Simulation summary

Crystal; Symmetry; System; Functional; Remark; Result; experiment
CrPd5Cu2; I4/mmm; -; PBEsol; not the ground state; min. optical phonon freq. at Γ (imag. as negative) 109.7 cm-1; -
Hf4CoGa3; Pmm2; -; PET-OMat-S (machine-learned potential); -; min. optical phonon freq. at Γ (imag. as negative) 59.88 cm-1; -
SnGe2SiSe8; P-4; -; PBEsol; -; min. optical phonon freq. at Γ (imag. as negative) 32.48 cm-1; -
C24H12B2N4S4; P-1; -; LDA; -; min. optical phonon freq. at Γ (imag. as negative) 34.53 cm-1; -
MnAl6Pb2 intermetallic; P-62m; -; HSE06; doubtful; min. optical phonon freq. at Γ (imag. as negative) 39.78 cm-1; -
Sr3NbN3; Cmcm; -; PET-OMat-S (machine-learned potential); -; min. optical phonon freq. at Γ (imag. as negative) 29.11 cm-1; -
rhombohedral barium titanate; -; -; r2SCAN; -; "min. optical phonon freq. at Γ (imag. as negative) 170.4 cm-1; mean electronic dielectric constant ε∞ 5.252; long-wavelength refractive index n∞ averaged over polarisation directions 2.292; birefringence (ne − no) -0.109"; "BaTiO3 (P4mm): refractive index 2.4 (average index), size of the birefringence 0.064 (single crystal, at 600 nm); BaTiO3 (tetragonal perovskite, P4mm): electronic permittivity 5.3 (single crystal, ellipsometry)"
NaHg2GaO4 (sodium mercury gallium oxide); I-42m; -; PBEsol; -; min. optical phonon freq. at Γ (imag. as negative) 36.90 cm-1; -
CoPt12Pd3 intermetallic; P4/mmm; -; EAM (force field); -; min. optical phonon freq. at Γ (imag. as negative) 42.67 cm-1; -
C4H6N4O4; R-3; under an applied pressure of 6 GPa; MACE-MPA-0+D3(BJ) (machine-learned potential); -; min. optical phonon freq. at Γ (imag. as negative) 38.45 cm-1; -
CaLiSb2; I4/mmm; -; PET-OMAD-S (machine-learned potential); doubtful: it relaxed to a cell whose proportions differ from the given one's by over 8%; min. optical phonon freq. at Γ (imag. as negative) -25.56 cm-1; -
SrPt2Zn3 intermetallic; Cmcm; -; PET-OMat-S (machine-learned potential); -; min. optical phonon freq. at Γ (imag. as negative) 62.84 cm-1; -
Cr3Ni intermetallic; Pm-3n; -; MEAM (force field); -; min. optical phonon freq. at Γ (imag. as negative) 135.3 cm-1; -
Ir4BSi; C2/m; -; MACE-MPA-0 (machine-learned potential); -; min. optical phonon freq. at Γ (imag. as negative) -261.9 cm-1; -
GdSc2ZnN (gadolinium scandium zinc nitride); P4/mmm; -; r2SCAN; -; min. optical phonon freq. at Γ (imag. as negative) 87.70 cm-1; -
C10H4Br4N2; Cc; -; r2SCAN+D3(BJ); -; min. optical phonon freq. at Γ (imag. as negative) 29.55 cm-1; -
COTe; R3m; uniaxial [11-20] strain of +1%; optB88-vdW; doubtful: the differences between the cells may be largely numerical noise or rounding; min. optical phonon freq. at Γ (imag. as negative) 66.97 cm-1; -
CaC2; I4/mmm; +3% biaxial strain in the (001) plane; PBEsol; -; "min. optical phonon freq. at Γ (imag. as negative) 185.2 cm-1; mean electronic dielectric constant ε∞ 4.025; long-wavelength refractive index n∞ averaged over polarisation directions 2.006; birefringence (ne − no) 0.281"; "unstrained CaC2 (I4/mmm): size of the birefringence 0.05 (at 589 nm); unstrained CaC2 (tetragonal, I4/mmm): refractive index 1.75 (at 589 nm, 298 K)"
Pu2Pt2Ge (plutonium platinum germanide); P4/mbm; -; PBEsol; not the ground state; min. optical phonon freq. at Γ (imag. as negative) 32.92 cm-1; -
SrLuFe2O5 (strontium lutetium iron oxide); P4/mmm; -; PBEsol; -; min. optical phonon freq. at Γ (imag. as negative) 75.63 cm-1; -
CuCo; Pmma; -; SevenNet-l3i5 (machine-learned potential); -; min. optical phonon freq. at Γ (imag. as negative) 91.47 cm-1; -
Au2SiS2Se; Imm2; -; PET-OMAD-S (machine-learned potential); -; min. optical phonon freq. at Γ (imag. as negative) 21.83 cm-1; -
RuCoPtPd; Pmmm; -; PBEsol; -; min. optical phonon freq. at Γ (imag. as negative) 129.2 cm-1; -
Sr4Pd2Au intermetallic; R-3m; -; PET-OMAD-S (machine-learned potential); -; min. optical phonon freq. at Γ (imag. as negative) 47.28 cm-1; -
Co4Ni3 intermetallic; I4/mmm; -; PET-OMat-S (machine-learned potential); -; min. optical phonon freq. at Γ (imag. as negative) 96.42 cm-1; -
Ag4SnGeSe2Te4; Cm; -; PET-MAD-S 1.6 (machine-learned potential); -; min. optical phonon freq. at Γ (imag. as negative) 18.97 cm-1; -
CdAu5P; P4/mmm; -; PET-OMat-S (machine-learned potential); -; min. optical phonon freq. at Γ (imag. as negative) 40.85 cm-1; -
Ga4AlPN6; R3; -; PBEsol; -; "min. optical phonon freq. at Γ (imag. as negative) 105.7 cm-1; mean electronic dielectric constant ε∞ 7.752; long-wavelength refractive index n∞ averaged over polarisation directions 2.784"; -
Nb5Ga2C3 (niobium gallium carbide); R-3m; -; MACE-MPA-0 (machine-learned potential); -; min. optical phonon freq. at Γ (imag. as negative) 69.61 cm-1; -
Cu2CdPbS3Te; Cm; -; r2SCAN; -; min. optical phonon freq. at Γ (imag. as negative) 53.98 cm-1; -
LaMnTiPb2 intermetallic; I-4m2; -; MACE-MPA-0 (machine-learned potential); not the ground state; min. optical phonon freq. at Γ (imag. as negative) 37.21 cm-1; -
BaIn4GeSi2; P4/mmm; -; PBEsol; -; min. optical phonon freq. at Γ (imag. as negative) 46.04 cm-1; -